{"formula": "orthorhombic Sb2Se3", "sg": "Pnma", "xc": "r2SCAN+D3(BJ)", "average volume per atom [Å3/atom]": 28, "experiment": "volume = 26.92 Å³/atom (diffraction)"}
{"formula": "Na4CaCS", "sg": "P-6m2", "xc": "GGA-PBEsol", "average volume per atom [Å3/atom]": 21}
{"formula": "pyrite-type osmium diselenide", "xc": "PET-MAD-S 1.6 (machine-learned potential)", "average volume per atom [Å3/atom]": 18, "experiment": "volume = 17.52 Å³/atom (diffraction)"}
{"formula": "Ba2AgAuBi2", "sg": "P-6m2", "xc": "LDA", "average volume per atom [Å3/atom]": 31}
{"formula": "RhCo2", "sg": "C2/m", "case": "-2% uniaxial strain along [010]", "xc": "GGA-PBEsol", "average volume per atom [Å3/atom]": 11}
{"formula": "GeSiN2O", "sg": "Cc", "case": "+1.5% biaxial strain in the (100) plane", "xc": "PET-OMAD-S (machine-learned potential)", "average volume per atom [Å3/atom]": 13}
{"formula": "zeta′-Ag2Ga", "xc": "r²SCAN", "average volume per atom [Å3/atom]": 17}
{"formula": "lead metastannate (PbSnO3)", "sg": "Pm-3m", "case": "at 10 GPa", "xc": "PET-MAD-S 1.6+D3(BJ) (machine-learned potential)", "average volume per atom [Å3/atom]": 13, "experiment": "PbSnO3 (Fd-3m) at ambient pressure: volume = 15.39 Å³/atom (diffraction)"}
{"formula": "ordered Si0.25Ge0.75", "sg": "P-4m2", "case": "+3.6% biaxial strain in the (001) plane", "xc": "SevenNet-l3i5 (machine-learned potential)", "average volume per atom [Å3/atom]": 24}
{"formula": "In2GaAlSe6", "sg": "P-6m2", "xc": "GGA-PBEsol", "average volume per atom [Å3/atom]": 24}
{"formula": "phosphorus triiodide (PI3)", "sg": "R-3", "xc": "r2SCAN+D3(BJ)", "average volume per atom [Å3/atom]": 40}
{"formula": "tantalum(V) nitride (Ta3N5)", "sg": "Cmcm", "case": "-1.6% biaxial strain in the (001) plane", "xc": "GGA-PBE", "average volume per atom [Å3/atom]": 13, "experiment": "unstrained Ta3N5 (Cmcm): volume = 12.82 Å³/atom (diffraction)"}
{"formula": "rhombohedral BiFeO3", "sg": "R3c", "case": "-0.75% biaxial strain in the (0001) plane", "xc": "GGA-PBEsol", "average volume per atom [Å3/atom]": 12, "experiment": "unstrained BiFeO3 (R3c): volume = 12.46 Å³/atom (298 K, diffraction)"}
{"formula": "Y2ScInN4", "sg": "P2/m", "case": "-1.6% biaxial strain in the (001) plane", "xc": "PET-OMat-S (machine-learned potential)", "average volume per atom [Å3/atom]": 13}
{"formula": "TiVGe4", "sg": "F222", "case": "-0.8% biaxial strain in the (001) plane", "xc": "GGA-PBEsol", "average volume per atom [Å3/atom]": 15}
{"formula": "ordered Cs0.5Rb0.5Cl4", "sg": "Pc", "case": "+1.5% biaxial strain in the (100) plane", "xc": "MACE-MPA-0 (machine-learned potential)", "average volume per atom [Å3/atom]": 35}
{"formula": "Ga8Te3Se3S2", "sg": "Pm", "xc": "SevenNet-l3i5+D3(BJ) (machine-learned potential)", "average volume per atom [Å3/atom]": 26}
{"formula": "rhombohedral barium titanate", "case": "-1.2% uniaxial strain along [1-100]", "xc": "GGA-PBE", "average volume per atom [Å3/atom]": 14, "experiment": "unstrained BaTiO3 (R3m): volume = 12.85 Å³/atom (diffraction)"}
{"formula": "CoNi2Cu", "sg": "C2/m", "case": "-1% biaxial strain in the (001) plane", "xc": "PET-OMat-S (machine-learned potential)", "average volume per atom [Å3/atom]": 11}
{"formula": "HfNb3N4", "sg": "Pmm2", "case": "+0.75% biaxial strain in the (010) plane", "xc": "GGA-PBEsol", "average volume per atom [Å3/atom]": 11}
{"formula": "MgCu2S2Se", "sg": "P3m1", "case": "at 2 GPa", "xc": "LDA", "average volume per atom [Å3/atom]": 19}
{"formula": "Sr2TiPbO6", "sg": "Amm2", "case": "at 6 GPa", "xc": "GGA-PBE", "average volume per atom [Å3/atom]": 14}
{"formula": "YSc2InN4", "sg": "I-4m2", "case": "-3% uniaxial strain along [001]", "xc": "MACE-MPA-0 (machine-learned potential)", "average volume per atom [Å3/atom]": 13}
{"formula": "ordered SnS0.5Se0.5", "sg": "P4/mmm", "case": "-0.8% uniaxial strain along [100]", "xc": "GGA-PBE", "average volume per atom [Å3/atom]": 26}